Calculated properties

When a neutral Zn vacancy in Ca6ZnGa (I4/mmm) (32-atom cell) is calculated with DFT-r2SCAN, the average outward movement of the atoms coordinating the defect site is 0.021 angstrom and the maximum change in position of a host atom is 0.052 angstrom. When NbCo2Cu (Fm-3m) is calculated with r2SCAN-L (remark: doubtful: it includes the strain energy of another functional's geometry), the formation energy from the elements is -0.03 eV/atom. We ran DFT-HSE06 on a neutral Zn vacancy (site 5 of 7) in MgZn7O8 (Cm) (32-atom cell, from the pure elements) (remark: doubtful: it includes the strain energy of another functional's geometry) and found that its energy of formation is 6.81 eV. We ran DFT-r2SCAN on orthorhombic Ca$_{2}$Co$_{3}$O$_{5}$ (Cmmm, No. 65) and found that its formation energy from the elements is -1.88 eV/atom. When a (110)-oriented surface of tetragonal MoP (I4$_{1}$md, No. 109) (slab thickness = 7.9 Å) is calculated with DFT-r2SCAN, the nearest-neighbor distance averaged over all atoms is 2.370 angstrom, the film thickness (nucleus to nucleus) is 6.896 angstrom and the closest atom–atom distance is 2.288 angstrom. When Hf2Zr2GaSi (C2) is calculated with DFT-HSE06, the V/N is 19.6 Å³ per atom. We ran DFT-PBEsol on orthorhombic HLiTe (Pmc2$_{1}$, No. 26) and found that its V/N is 22.3 Å³ per atom. We ran DFT-r2SCAN on a neutral Ga vacancy (V$_\text{Ga}$) (site 2 of 2) in rhombohedral Al$_{2}$As$_{5}$BGa$_{2}$ (R3m, No. 160) (40-atom supercell, referenced to the pure elements) (remark: doubtful) and found that its energy of formation is 3.24 eV. When a neutral O vacancy (site 3 of 3) in SrVP2O8 (C2/m) (48-atom cell) is calculated with HISS (remark: doubtful), the calculated maximum gap around the Fermi energy is 3.121 eV. When the (001) surface of MnSi2 (I4/mmm) (14.6 Å film) is calculated with LDA (VWN) (remark: doubtful: the run may have ended in a false, metastable or unconverged electronic or spin state), the maximum site-projected spin moment is 0.000 μ_B. We ran r2SCAN+rVV10+SOC on LiLuNiSn (F-43m) and found that its calculated maximum gap around the Fermi energy is 0.492 eV and its calculated E$_{LUMO}$ − E$_{HOMO}$ is 0.492 eV. We ran DFT-r2SCAN on a neutral Cl vacancy (2-fold site) in KGeCl3 (P-1) (30-atom cell) and found that its M$_{tot}$ per cell is 1 μ_B and its maximum site-projected spin moment is 0.294 μ_B. When orthorhombic As$_{4}$Ba$_{4}$BiPd$_{8}$Sb$_{3}$ (Amm2, No. 38) is calculated with PET-OMat-S (machine-learned potential), the G$_{VRH}$ is 31.86 GPa, the E$_{Hill}$ is 82.57 GPa, the highest phonon frequency at q = 0 for the cell used in the calculation is 193.9 cm^-1, the ΔH$_{mix}$ relative to BaPd$_{2}$AsSb (I4/mmm) and BaPd$_{2}$AsBi (I4/mmm) is 0.886 meV atom⁻¹, the Poisson's ratio (Voigt–Reuss–Hill average) is 0.296 and the longitudinal acoustic velocity (polycrystalline average) is 3.720 km/s. We ran LAK on a (311)-oriented surface of diamond cubic Si (Fd$\bar{3}$m, No. 227) (6.6 Å film with H-terminated surfaces) (remark: doubtful: it includes the strain energy of another functional's geometry) and found that its E$_{surf}$ with the bulk solid and H$_{2}$ molecules as reference states is 0.251 J m⁻². When the (001) surface of Hf2CoNi6 (C2/m) (11.9 Å film) is calculated with DFT-r2SCAN, the E$_{vac}$ − E$_{F}$ is 4.87 eV. We ran DFT-PBEsol on a (010)-oriented surface of orthorhombic Al$_{2}$Ni$_{2}$Ru$_{3}$Ti$_{3}$ (Amm2, No. 38) (slab thickness = 4.1 Å) and found that its surface energy σ is 2.29 J m⁻². We ran PBEsol+DMFT on a neutral Co-on-Al antisite (Co$_\text{Al}$) in tetragonal Al$_{2}$Co$_{2}$Cu (I4/mmm, No. 139) (25-atom host supercell) and found that its largest persistent d-electron local moment in the paramagnet is 0.951 μ_B and its maximum short-time (τ = 0) d-shell moment is 1.609 μ_B. When the (10-11) surface of Ta7V6 (R-3m) (8.6 Å film) is calculated with DFT-HSE06 (remark: doubtful: it includes the strain energy of another functional's geometry), the surface energy σ is 2.88 J m⁻². We ran HSEsol+SOC on the (110) surface of LaYPdCu (F-43m) (5.0 Å film) and found that its E$_{vac}$ − E$_{F}$ is 2.68 eV. When orthorhombic N$_{3}$TaZn$_{2}$ (Cmc2$_{1}$, No. 36) is calculated with SCAN, the calculated band gap is 2.71 eV. Experimentally, N3TaZn2 (alloy, P63mc) has a band gap of 2.4 eV (film, UV-Vis absorption). We ran vdW-DF-cx on a slab model of the (110) surface of Ca$_{3}$Sr$_{4}$ (film thickness ~10 Å, {110}-oriented with respect to the parent cubic axes) and found that its E$_{vac}$ − E$_{F}$ is 1.23 eV. We ran DFT-r2SCAN on orthorhombic Ag$_{5}$Sc (Amm2, No. 38) and found that its V/N is 17.9 Å³ per atom. When tetragonal Ga$_{2}$YZn$_{2}$ (P4/nmm, No. 129) is calculated with SevenNet-0 (machine-learned potential), the elastic constant C$_{44}$ is 12.34 GPa, the Poisson's ratio (Voigt–Reuss–Hill average) is 0.426, the longitudinal acoustic velocity (polycrystalline average) is 3.727 km/s, the polycrystalline transverse sound velocity is 1.340 km/s and the Debye temperature from elastic constants is 171.2 K. We ran HSE12 on a (10$\bar{1}$0)-oriented surface of rhombohedral BaBi$_{2}$Li$_{4}$ (R$\bar{3}$m, No. 166) (slab thickness = 5.6 Å) (remark: doubtful: the cells may differ in a second way, such as a distortion that only some of them made, so their differences needn't come from the stated change) and found that its calculated E$_{g}$^dir is 1.089 eV.